Simulation summary

BLYP gives Pb<sub>4</sub>FeSb<sub>6</sub>S<sub>14</sub> (P2<sub>1</sub>/c, No. 14) (remark: it relaxed far from the starting structure; of the electrons alone, at long wavelengths) a refractive index of 3.11 and a birefringence of 0.519.
HSE06 predicts that CdCl2-type nickel(II) iodide (r2SCAN-D4 optimized structure) (remark: on the structure from r²SCAN+D4, of the electrons alone, at long wavelengths) has a refractive index of 2.35 and a birefringence of 0.345.
HSE06+D3 gives columbite magnesium niobate (remark: of the electrons alone, at long wavelengths) a refractive index of 2.07 and a birefringence of 0.170.
HSE06 predicts that DyFeO3 (Pnma) (on the r2SCAN+U structure) (remark: on the structure from r²SCAN+U, of the electrons alone, at long wavelengths) has a refractive index of 2.23 and a birefringence of 0.0522. When it is measured, the size of the birefringence is 0.034 (orthorhombic perovskite, at 633 nm).
HSE06+D3 predicts that calcium metavanadate (CaV<sub>2</sub>O<sub>6</sub>) (C2/m, No. 12) (remark: of the electrons alone, at long wavelengths) has a refractive index of 1.89 and a birefringence of 0.160.
revPBE gives Ca<sub>2</sub>ZnSi<sub>2</sub>O<sub>7</sub> (P-42<sub>1</sub>m, No. 113) (remark: of the electrons alone, at long wavelengths) a refractive index of 1.73 and a birefringence of 0.0104. Measurements on it find a refractive index of 1.669 (at 589 nm, in the basal plane).
PBE predicts that scheelite-type barium tungstate (remark: of the electrons alone, at long wavelengths) has a refractive index of 1.84 and a birefringence of 0.00192. Measurements on it find a refractive index of 1.84.
HSEsol predicts that fluorite cadmium fluoride (Fm-3m, No. 225) (remark: of the electrons alone, at long wavelengths) has a refractive index of 1.60 and a birefringence of 0.000. In experiments on it, the refractive index is 1.56 (at 589 nm, 298 K).